First-principles data

Sc2TcO5 in P1 was studied in r2SCAN meta-GGA, where its volume equals 11.9 Å³ per atom. Within r2SCAN meta-GGA, Cr3O8 in P-1 is found to have a volume of 13.7 Å³ per atom. Within DFT (PBE), KYS2 in R-3m is found to have a volume of 26.2 Å³ per atom. Measurements on KYS2 (R-3m) find a volume of 25.54 Å³/atom (293 K, diffraction). Within r²SCAN+D4, ScAsO3 in R3c is found to have a volume of 12.3 Å³ per atom. V2GeC MAX phase was studied in r2SCAN meta-GGA, where its volume equals 11.7 Å³ per atom. Within r2SCAN meta-GGA, Ni2RhTiO6 in R3 is found to have a volume of 9.9 Å³ per atom. Within r²SCAN+U, CsMnF5 in Pnma is found to have a volume of 17.4 Å³ per atom. LiFeF4 in P-1 was studied in r2SCAN meta-GGA, where its volume equals 11.1 Å³ per atom. Within r2SCAN meta-GGA, Fe4Co2NiIr in P4/mmm is found to have a volume of 12.1 Å³ per atom. Within DFT (PBE), Sr2SiS4 in P21 is found to have a volume of 25.3 Å³ per atom. NaSnSb in P3m1 was studied in r2SCAN meta-GGA, where its volume equals 32.1 Å³ per atom. Within r2SCAN meta-GGA, CsAlTiO4 in R-3m is found to have a volume of 19.9 Å³ per atom. Within r²SCAN+U, PbCrSiO5 in P-1 is found to have a volume of 11.8 Å³ per atom. Within r²SCAN+rVV10, double perovskite Ba2MgMoO6 is found to have a volume of 13.1 Å³ per atom. Cs2NaInF6 double perovskite was studied in HSE06 hybrid DFT, where its volume equals 18.1 Å³ per atom. In experiments on Cs2NaInF6 (Fm-3m), the volume is 17.65 Å³/atom (diffraction). Within DFT (PBE), Zr3BSb in Pm-3m is found to have a volume of 19.9 Å³ per atom. Within r²SCAN+rVV10, Si3O5(OH)2 in C2/c is found to have a volume of 11.5 Å³ per atom. Sr2CoO3F in P-1 was studied in r2SCAN meta-GGA, where its volume equals 13.7 Å³ per atom. Within r2SCAN meta-GGA, vanadium arsenide in P63/mmc is found to have a volume of 16.4 Å³ per atom. TlGaO2 in Cmce was studied in r2SCAN meta-GGA, where its volume equals 17.8 Å³ per atom. Within r2SCAN meta-GGA, BaLu2O4 in P2/c is found to have a volume of 17.4 Å³ per atom. Ca4NiO5 in P21/m was studied in r²SCAN+U, where its volume equals 12.7 Å³ per atom. RbLaTiO4 in P4/nmm was studied in HSE06 hybrid DFT, where its volume equals 14.8 Å³ per atom. NaCu4Se4 in P63/mmc was studied in r2SCAN meta-GGA, where its volume equals 19.4 Å³ per atom.